Task: estimate the DFT-PBE result for Zr2N2O [I4/mmm, #139].
Answer: modulus of rigidity (Hill average) 38.86 GPa, polycrystalline Young's modulus (Hill) 107.2 GPa, highest zone-center phonon frequency of the computed cell 800.7 cm⁻¹, νH 0.380, speed of sound (longitudinal, polycrystalline) 6.919 km s⁻¹ and transverse sound velocity vt of the polycrystalline aggregate 3.048 km s⁻¹

Q: What does Stillinger-Weber (force field) give for zinc-blende ZnSe [F-43m] (+2.4% biaxial strain in the (001) plane)?
A: The E(ε) − E(0) is 7.795 meV/atom and the ⟨σ∥⟩ (tension positive) is 2.329 GPa.

Task: estimate the DFT-PBE result for magnesium selenate (MgSeO4) [Cmcm, #63].
Answer: cell parameter a 5.497 Å, b-axis lattice constant 8.342 Å, lattice parameter c 6.681 Å, calculated density 3.627 g/cm3 and average nearest-neighbour interatomic distance 1.725 Å

Q: What does vdW-DF-cx give for the scandium aluminum nitride ScAlN2 [C2/m, #12]?
A: The me* is 0.34 m0.

Q: What does DFT (LDA) give for Ga5AlN6 [R3] (+1% uniaxial strain along [0001])?
A: The me* is 0.20 m0.

Q: What does DFT-HSE06 give for the titanium tungsten oxide TiWO5 [I4mm, #107] (at p = 20 GPa)?
A: The theoretical direct gap Eg,dir is 2.423 eV.

Q: What does revTPSS give for the Ni-Cu-Al compound NiCu5Al2 [R-3m, #166] (constrained to the AgCu5Al2 lattice)?
A: The average DOS within approximately ±0.2 eV of the Fermi level is 0.347 states/eV per atom.

Task: estimate the DFT-PBE result for the lithium tin nitride Li2SnN2 [P-3m1, #164].
Answer: calculated density 5.178 g/cm3, average nearest-neighbour interatomic distance 2.113 Å, cell parameter a 3.291 Å, lattice parameter c 5.492 Å and mean distance between the tin site and the 6 closest atoms 2.274 Å

Q: What does DFT-PBE give for AlNO4 [P3_221, #154] (remark: doubtful: it includes the strain energy of another functional's geometry)?
A: The heat of formation is -0.92 eV atom⁻¹.

Q: What does DFT-PBEsol give for the strontium calcium molybdenum oxide Sr2CaMoO6 [Fm-3m, #225] (at p = 4 GPa) (remark: doubtful)?
A: The hole conductivity effective mass (directional harmonic mean) is 1.486 m0.

Q: What does DFT (LDA) give for Sn5S3Se7 [P3m1, #156] (-1.5% biaxial strain parallel to (0001))?
A: The cell volume per atom is 23.4 Å³ per atom.

Q: What does DFT-HSE06 give for an atomically thin sheet of ScTeCl (εyy = +3.6%, other strain components zero, y in-plane and ⊥ shortest lattice vector)?
A: The theoretical band gap is 3.03 eV.

Measurements on CoFe (Pm-3m) find a volume of 11.66 Å³/atom (diffraction).
Q: What does DFT-PBE give for the Co-Fe compound CoFe [P3m1, #156]?
A: The cell volume per atom is 11.4 Å³ per atom.

Q: What does MS2 give for the tungsten vanadium carbide WVC2 [P3m1, #156] (remark: doubtful: it includes the strain energy of another functional's geometry)?
A: The heat of formation is 0.41 eV atom⁻¹.

Q: What does MACE-MPA-0 (machine-learned potential) give for the Ta-Nb-Ru-Co compound TaNbRu2Co2 [Imm2, #44]?
A: The cell volume per atom is 14.1 Å³ per atom.

Q: What does SevenNet-l3i5 (machine-learned potential) give for SnSi3C2Ge2 [Cm, #8] (remark: doubtful: it relaxed to a cell whose proportions differ from the given one's by over 8%)?
A: The cell volume per atom is 17.0 Å³ per atom.